formula, space group, system, theory, remark, result, measured
Hg₄MgS₅, "I4̄m2, no. 119", in the unit cell of CdHg₄S₅, DFT-r2SCAN, -, calculated minimum direct band gap 0.343 eV, -
zinc tin trioxide, "R32, no. 155", -, DFT-PBEsol, doubtful: it includes the strain energy of another functional's geometry, ΔHf -1.63 eV/atom, -
elemental silicon, "Pm3̄m, no. 221", -, DFT-PBE, -, mean atomic volume 16.3 Å^3/atom, Si (Fd-3m): volume 20.02 Å³/atom (diffraction)
zinc-blende AlAs, F-43m, +2.25% biaxial strain in the (001) plane, HSE06@PBE, -, calculated minimum direct band gap 2.429 eV, "unstrained AlAs (zincblende, F-43m): smallest direct gap 3.0 eV"
Al₂NiCo, "Pmn2₁, no. 31", in the unit cell of CoNiSi₂, DFT-PBEsol, -, magnetic moment per atom 0.07 μB per atom, -
ZrHfGeSiO₈, "P1̄, no. 2", -, PET-MAD-S 1.6 (machine-learned potential), -, Voigt–Reuss–Hill shear modulus 132.0 GPa; polycrystalline Young's modulus (Hill) 335.2 GPa; Poisson's ratio (Hill) 0.270; longitudinal acoustic velocity (polycrystalline average) 8.014 km s⁻¹; polycrystalline transverse sound velocity 4.500 km s⁻¹; Debye temperature from elastic constants 679.1 K, -
GeSi₃, "P4̄m2, no. 115", -, GW (G0W0 from PBE), -, calculated energy gap 0.87 eV, -
Sb₂SeTe₂, -, "isolated sheet, under an in-plane biaxial strain of +1.5%", DFT-HSE06, -, calculated minimum direct band gap 1.132 eV, -